Calculated properties

EAM (force field) predicts that hcp elemental silver (+1% (11-20) biaxial strain) (remark: without LO-TO splitting) has a highest-frequency Γ mode without LO–TO splitting of 163 1/cm.
PET-OMAD-S (machine-learned potential) gives Al₃PAsSb (Cm) (remark: without LO-TO splitting) a highest-frequency Γ mode without LO–TO splitting of 410 1/cm.
PET-OMat-S (machine-learned potential) gives Pd₅Ag₃ intermetallic (Cmmm) (remark: without LO-TO splitting) a highest-frequency Γ mode without LO–TO splitting of 191 1/cm.
DFT (r2SCAN) predicts that the potassium niobium oxide K₃NbO₄ (I4/mmm) (remark: without LO-TO splitting) has a highest-frequency Γ mode without LO–TO splitting of 771 1/cm.
SevenNet-l3i5 (machine-learned potential) gives Ti₂Ag intermetallic (I4/mmm) (uniaxial strain ∥ [001]: -0.5%) (remark: without LO-TO splitting) a highest-frequency Γ mode without LO–TO splitting of 272 1/cm.
PET-OMAD-S (machine-learned potential) gives the lithium scandium aluminum oxide Li₂ScAlO₄ (I-42m) (remark: without LO-TO splitting) a highest-frequency Γ mode without LO–TO splitting of 672 1/cm.
hybrid DFT (HSE06) gives the lanthanum gallium germanide LaGa₂Ge₂ (P-3m1) (remark: without LO-TO splitting) a highest-frequency Γ mode without LO–TO splitting of 209 1/cm.
DFT-PBEsol gives Si3GeSn2 (I-4m2) (remark: without LO-TO splitting) a highest-frequency Γ mode without LO–TO splitting of 367 1/cm.
PET-OMat-S+D3(BJ) (machine-learned potential) gives Cd₃Zn₂S₄Te (R3m) (remark: without LO-TO splitting) a highest-frequency Γ mode without LO–TO splitting of 324 1/cm.
As measured, Si0.5Ge0.5 (diamond-type random alloy, Fd-3m) has a highest zone-centre phonon of 490 cm⁻¹ (film, 300 K, Raman scattering). DFT-PBEsol gives SiGe (R-3m) (+3% biaxial strain in the (11-20) plane, other dimensions held) (remark: without LO-TO splitting) a highest-frequency Γ mode without LO–TO splitting of 458 1/cm.
HSE06+D3(BJ) predicts that the tantalum tungsten sulfide TaWS₄ (P-6m2) (remark: without LO-TO splitting) has a highest-frequency Γ mode without LO–TO splitting of 450 1/cm.
DFT-PBEsol gives PtAu₅ intermetallic (Cmmm) (remark: without LO-TO splitting) a highest-frequency Γ mode without LO–TO splitting of 160 1/cm.
hybrid DFT (HSE06) gives KTlAgTaSe₄ (I222) (remark: without LO-TO splitting) a highest-frequency Γ mode without LO–TO splitting of 269 1/cm.
DFT (LDA) gives GaSbTeO6 (P312) (remark: doubtful: it relaxed to a cell whose proportions differ from the given one's by over 8%; without LO-TO splitting) a highest-frequency Γ mode without LO–TO splitting of 636 1/cm.
AM05 gives the magnesium mercury telluride MgHgTe₂ (Pmn2₁) (remark: without LO-TO splitting) a highest-frequency Γ mode without LO–TO splitting of 230 1/cm.
Measurements on unstrained InNbO4 (P2/c) find a highest zone-centre phonon of 817 cm⁻¹ (powder, Raman spectroscopy). DFT (r2SCAN) gives indium niobate (InNbO₄) (Pnc2) (+2.4% (001) biaxial strain) (remark: without LO-TO splitting) a highest-frequency Γ mode without LO–TO splitting of 816 1/cm.
DFT-PBEsol gives CsMg2Cd2Bi3 (P4mm) (remark: without LO-TO splitting) a highest-frequency Γ mode without LO–TO splitting of 229 1/cm.
DFT (r2SCAN) predicts that TaNbAsP (Pmm2) (-2% (001) biaxial strain) (remark: without LO-TO splitting) has a highest-frequency Γ mode without LO–TO splitting of 394 1/cm.
HISS predicts that TiTaCu (P4/nmm) (at 6 GPa) (remark: without LO-TO splitting) has a highest-frequency Γ mode without LO–TO splitting of 275 1/cm.
DFT-PBEsol gives Ba2SrPbS4 (P2/m) (on the lattice of Ba2SrPbSe4) (remark: without LO-TO splitting) a highest-frequency Γ mode without LO–TO splitting of 208 1/cm.
In the lab, NaH2N (Fddd) shows a highest zone-centre phonon of 3261 cm⁻¹ (powder, 295 K, Raman spectroscopy). r2SCAN+D3(BJ) gives NaH₂N (P-42₁m) (remark: without LO-TO splitting) a highest-frequency Γ mode without LO–TO splitting of 3391 1/cm.
DFT (r2SCAN) gives the tin silicide SnSi₄ (I-4m2) (with the lattice vectors of GeSi₄) (remark: without LO-TO splitting) a highest-frequency Γ mode without LO–TO splitting of 535 1/cm.
PET-MAD-S 1.6 (machine-learned potential) gives TiMoGeC3 (P3m1) (+1.6% biaxial strain in the (0001) plane, other dimensions held) (remark: without LO-TO splitting) a highest-frequency Γ mode without LO–TO splitting of 689 1/cm.
DFT-PBEsol gives La₂CuSbS₅ (Ima2) (remark: without LO-TO splitting) a highest-frequency Γ mode without LO–TO splitting of 357 1/cm.